First-principles data

compound & symmetry & theory & remark & result & experiment \\
\hline
cobalt gallate (CoGa2O4) & #74 & r2SCAN+rVV10 & - & cell length a 5.755 Å; lattice parameter b 5.911 Å; cell parameter along the c axis 8.344 Å & - \\
α-vanadium(V) oxide & #59 & LAK & - & cell length a 3.558 Å; lattice parameter b 11.583 Å; cell parameter along the c axis 4.359 Å & a = 11.493, b = 3.562, c = 4.369 Å (powder X-ray diffraction, on the paper's own axes) \\
K3NaSn3Se8 & #125 & rVV10 & - & cell length a 8.170 Å; cell parameter along the c axis 13.885 Å & - \\
pyrite iron(II) disulfide & - & OFR2 & - & cell length a 5.380 Å & a = 5.418 Å (pyrite) \\
CsCuZrS3 & #63 & PBE & - & cell length a 3.802 Å; lattice parameter b 15.650 Å; cell parameter along the c axis 9.869 Å & a = 3.781 Å (single crystal, 293 K, single-crystal X-ray diffraction, on the paper's own axes) \\
Zn3P2S8 & P-4n2 & SCAN & - & cell length a 7.791 Å; cell parameter along the c axis 9.085 Å & a = 7.823, c = 9.053 Å (diffraction) \\
potassium lead chloride (KPb2Cl5) & #14 & r²SCAN & it relaxed far from the starting structure & cell length a 8.880 Å; lattice parameter b 7.989 Å; cell parameter along the c axis 12.574 Å; angle between the a and c axes 89.91 deg & - \\
cryolite (sodium aluminum fluoride) & - & OFR2 & - & cell length a 5.358 Å; lattice parameter b 5.583 Å; cell parameter along the c axis 9.353 Å; angle between the a and c axes 124.62 deg & a = 5.414 Å (monoclinic alpha phase, 295 K, P21/n setting, diffraction, on the paper's own axes) \\